At the TPSS level, cubic niobium mononitride shows a near-Fermi-level density of states (DOS, window half-width ≈ 0.2 eV) of 0.484 states/eV per atom.
According to DFT-PBE, In3AlN3As (space group R3m) has a mass per unit volume of 5.855 g/cm³, a mean nearest-neighbor separation of 2.100 Å, a lattice constant a of 7.224 Å, a lattice parameter c of 9.195 Å and a mean N-site bond distance (CN = 4) of 2.183 Å.
According to DFT-PBE, trigonal B$_{3}$PAsSb (space group P3m1) has a lowest optical phonon frequency at Γ (imaginary shown as negative) of 102.7 cm⁻¹.
According to DFT-PBE, monoclinic silver zinc oxide Ag$_{2}$ZnO$_{2}$ (space group P2$_{1}$/c) (+2% (100) biaxial strain) has an E(ε) − E(0) of 3.827 meV atom⁻¹ and an average in-plane normal stress (+ tensile, − compressive) of 2.072 GPa.
At the LAK level, PtCu3 (space group Pm-3m) (remark: doubtful) shows an average band velocity magnitude at E$_{F}$ of 6.682 10⁵ m/s.
At the PBE+U level, orthorhombic potassium iron nickel fluoride K$_{2}$FeNiF$_{6}$ (space group Pbam) shows a computed gap between occupied and unoccupied bands at the sampled k-points (may overestimate the band gap, reported as 0 below 0.1 eV) of 3.61 eV.
According to DFT-PBEsol, cubic nickel chromium sulfide NiCr$_{2}$S$_{4}$ (space group Fd$\bar{3}$m) (remark: doubtful) has a magnetic moment per atom of 0.60 μB per atom.
At the DFT-PBEsol level, monoclinic Ta-Co-Cu compound Ta$_{4}$Co$_{7}$Cu (space group C2/m) (-0.5% (100) biaxial strain) shows a near-Fermi-level density of states (DOS, window half-width ≈ 0.4 eV) of 1.345 states/eV per atom, an E(ε) − E(0) of 1.115 meV atom⁻¹ and an average in-plane normal stress (+ tensile, − compressive) of -2.606 GPa.
According to DFT-PBE, cubic Au-Tl compound AuTl$_{3}$ (space group Pm$\bar{3}$n) has a volume of 28.1 Å^3/atom.
According to DFT-r2SCAN, LaRh2As2 (space group P4/nmm) (-0.75% biaxial strain in the (001) plane) has a near-Fermi-level density of states (DOS, window half-width ≈ 0.2 eV) of 0.600 states/eV per atom, an E(ε) − E(0) of 1.188 meV atom⁻¹ and an average in-plane normal stress (+ tensile, − compressive) of -1.263 GPa.
At the bond-order (force field) level, CdZnTe2 (space group P3m1) (+1.5% biaxial strain in the (0001) plane) (remark: without LO-TO splitting) shows a top zone-centre optical mode of 221 cm⁻¹.
According to rigid-ion Morse (force field), argutite (germania) (at 2.5 gigapascals) has a volume of 9.3 Å^3/atom. As measured, GeO2 (P42/mnm) at ambient pressure has a volume of 9.22 Å³/atom (diffraction).
According to DFT-PBEsol, MoP (space group P63/mmc) has a mass per unit volume of 7.453 g/cm³, a mean nearest-neighbor separation of 2.435 Å, a lattice constant a of 3.205 Å, a lattice parameter c of 12.72 Å and a mean P-site bond distance (CN = 6) of 2.439 Å. Experiment gives MoP (P-6m2) a density of 7.271 g/cm³ (X-ray).
According to DFT-PBE, triclinic copper(II) tungstate has a formation enthalpy of -1.59 eV atom⁻¹. Measurements on it find a formation enthalpy of -1105 kJ/mol (298 K).
At the PET-MAD-S 1.6 (machine-learned potential) level, trigonal GeSi$_{2}$ (space group P$\bar{3}$m1) (+1.2% uniaxial strain parallel to [1$\bar{1}$00]) shows a lowest optical phonon frequency at Γ (imaginary shown as negative) of 75.71 cm⁻¹.
According to B3LYP, Cd3MnTe4 (space group Pmm2) (+4.5% biaxial strain in the (001) plane) has a maximum site-projected spin moment of 4.452 μB.
According to HSE06@PBE, orthorhombic ordered WS$_{0.5}$Se$_{1.5}$ (space group Pmn2$_{1}$) (+5.4% shear deformation between [100] and [010]) (remark: doubtful: the k-points may have missed a band edge, or a crossing of bands) has a computed bandgap of 1.42 eV.
According to Stillinger-Weber (force field), trigonal Zn$_{3}$Cd$_{3}$S$_{5}$Se (space group P3m1) has a volume of 22.8 Å^3/atom.
At the DFT-PBE level, tetragonal hafnium molybdenum sulfide HfMoS$_{5}$ (space group I4mm) shows a mass per unit volume of 2.939 g/cm³, a mean nearest-neighbor separation of 2.295 Å, a lattice constant a of 6.480 Å, a lattice parameter c of 11.70 Å and a mean Hf-site bond distance (CN = 5) of 2.429 Å.
At the DFT-PBE level, a 2D sheet of molybdenum diselenide shows a valence band maximum below the vacuum level of 5.30 eV.
At the DFT-PBEsol level, Ba2LaRuO6 (space group P-1) (+2% uniaxial strain along [100], other dimensions held) shows a maximum site-projected spin moment of 1.954 μB, an E(ε) − E(0) of 2.309 meV atom⁻¹ and a uniaxial stress (tension positive) of 2.628 GPa. When unstrained Ba2LaRuO6 (P-1) is measured, the ordered moment is 1.96 μB (powder, for Ru, neutron diffraction).
At the DFT (LDA) level, monoclinic Cu-Al compound CuAl$_{7}$ (space group C2/m) (-1.2% (001) biaxial strain) shows a near-Fermi-level density of states (DOS, window half-width ≈ 0.2 eV) of 0.366 states/eV per atom.
At the DFT-PBEsol level, PbSnTi2O6 (space group P4/mmm) shows a formation enthalpy of -2.36 eV atom⁻¹.
At the PBE+D3(BJ) level, orthorhombic AsNbO$_{4}$ (space group Pmn2$_{1}$) shows a lattice constant a of 3.933 Å, a lattice constant b of 7.262 Å, a lattice parameter c of 6.237 Å, a mass per unit volume of 4.322 g/cm³, a mean nearest-neighbor separation of 1.853 Å and a shortest O–neighbor distance in the first coordination shell of 1.759 Å.
At the WC level, monoclinic ordered Si$_{2.5}$Ge$_{0.5}$P$_{4}$ (space group Cc) shows a computed direct band gap of 0.505 eV.
According to EAM (force field), AuCu2 (space group P-3m1) (-3% uniaxial strain along [0001]) (remark: without LO-TO splitting) has a top zone-centre optical mode of 278 cm⁻¹.
According to DFT-PBE, CsCl-type AlSc (constrained to the ScPt lattice) has a mean nearest-neighbor separation of 2.859 Å and a mean Al-site bond distance (CN = 8) of 2.859 Å.
According to DFT-PBEsol, mohite (dicopper tin trisulfide) (+1.6% (100) biaxial strain) has an E(ε) − E(0) of 4.126 meV atom⁻¹ and an average in-plane normal stress (+ tensile, − compressive) of 2.225 GPa.
According to PET-OMat-S (machine-learned potential), rhombohedral BiNa$_{2}$SbO$_{6}$ (space group R3) (-1% (0001) biaxial strain) has an E(ε) − E(0) of 2.069 meV atom⁻¹ and an average in-plane normal stress (+ tensile, − compressive) of -2.337 GPa.
According to DFT-r2SCAN, trigonal strontium cadmium antimonide SrCd$_{2}$Sb$_{2}$ (space group P$\bar{3}$m1) has a computed bandgap of 0.32 eV.
According to DFT-PBE, orthorhombic titanium niobium nitride Ti$_{2}$NbN$_{3}$ (space group Immm) has a lattice constant a of 3.037 Å, a lattice constant b of 4.312 Å, a lattice parameter c of 9.169 Å, a mass per unit volume of 6.379 g/cm³, a mean nearest-neighbor separation of 2.128 Å and a shortest N–neighbor distance in the first coordination shell of 2.118 Å.
At the DFT-PBEsol level, hexagonal close-packed iridium (under biaxial strain of +3% in the (11$\bar{2}$0) plane, other dimensions fixed) (remark: doubtful) shows an average band velocity magnitude at E$_{F}$ of 4.811 10⁵ m/s.